DFT results

HSE06 predicts that neutral Hᵢ in ZB GaAs (32-atom cell) (remark: doubtful: a missing or small moment may come from starting with too little spin, or none) has a theoretical largest gap near EF of 1.018 eV. When undoped GaAs (zincblende, F-43m) is measured, the band gap is 1.42 eV (297 K, earlier measurement quoted from literature).